Computed values

## C (Fd-3m), (111) surface, 16.4 Å film, hydrogen-capped
DFT (r2SCAN) results
E_vac − E_CBM: 0.45 eV

## orthorhombic Ga2AlPAs2(010) (Imm2), film thickness 6.0 Å
SCAN results
E_vac − E_CBM: 4.89 eV

## SrPbCl4, (11-20) surface slab, film thickness ~8 Å, {110}-oriented with respect to the parent cubic axes, Ge in place of the outermost Pb
DFT (LDA) results
E_vac − E_CBM: 3.42 eV

## orthorhombic GeSiO4(110) (C222_1), film thickness 15.0 Å
DFT (LDA) results
E_vac − E_CBM: 4.33 eV

## rhombohedral KScSTe(11-20) (R3m), film thickness 8.1 Å
DFT (PBE) results
E_vac − E_CBM: 2.83 eV

## θ-Al2O3(001) (C2/m), film thickness 22.0 Å
HSE06@PBE results
E_vac − E_CBM: 3.33 eV
experimental value: Al2O3 (phase not stated): electron affinity = 1.92 eV

## monoclinic ScInO3(100) (C2/m), film thickness 11.5 Å
DFT (PBE) results
E_vac − E_CBM: 4.23 eV

## SbInSeTe2, nanosheet
DFT (PBEsol) results
remark: doubtful
E_vac − E_CBM: 4.33 eV

## rhombohedral GaS (R3m), nanosheet, 2-layer
PBE0@PBE results
E_vac − E_CBM: 3.32 eV

## trigonal Cd2PCl(11-20) (P3m1), film thickness 4.3 Å
PBE+D3(BJ) results
E_vac − E_CBM: 3.69 eV

## Ge4SSe3, nanosheet
hybrid DFT (HSE06) results
E_vac − E_CBM: 3.02 eV

## wurtzite InN(11-20) (P6_3mc), film thickness 5.3 Å
PW91 results
E_vac − E_CBM: 4.84 eV
experimental value: InN (P63mc): electron affinity = 5.8 eV

## HfZrS4 (C2/m), sheet, 2 layers
rev-vdW-DF2 results
E_vac − E_CBM: 5.48 eV

## SiS2, Se-for-S substitution in a sheet, on 1 of 24 sublattice sites
PBE+D4 results
E_vac − E_CBM: 3.86 eV

## MgZn4O5 (C2/m), (100) surface, 13.0 Å film
HSEsol results
E_vac − E_CBM: 4.46 eV
experimental value: Zn0.8Mg0.2O (P63mc): electron affinity = 3.7 eV (film, UPS and UV-vis Tauc gap)

## monoclinic In2GaAlAs4(010) (Cm), film thickness 10.4 Å
HSE06@PBE results
E_vac − E_CBM: 3.95 eV

## Au2O3 (Fdd2), (010) surface, 9.7 Å film
DFT (PBEsol) results
E_vac − E_CBM: 5.99 eV

## monoclinic In6Se5S (Cm), nanosheet, 1-layer-thick film
DFT (LDA) results
E_vac − E_CBM: 4.53 eV

## chalcopyrite ZnSnP2 (I-42d), (110) surface, 6.0 Å film
DFT (PBE) results
E_vac − E_CBM: 4.99 eV
experimental value: ZnSnP2 (chalcopyrite, I-42d): electron affinity = 4.25 eV

## trigonal InGaSe2 (P-3m1), nanosheet, 2-layer
PBE+D3(BJ) results
E_vac − E_CBM: 4.41 eV

## hexagonal ZrSiC2(11-20) (P6_3mc), film thickness 8.3 Å
hybrid DFT (HSE06) results
E_vac − E_CBM: 2.38 eV

## orthorhombic Nb3N5(001) (Cmcm), film thickness 10.3 Å
DFT (PBE) results
E_vac − E_CBM: 3.81 eV

## 4H-Ge(10-10) (P6_3/mmc), 13.9 Å layer with hydrogen surface passivation
DFT (r2SCAN) results
E_vac − E_CBM: 3.55 eV

## LiBr, (001) surface slab, film thickness ~14 Å
HSE06@PBE results
E_vac − E_CBM: 1.30 eV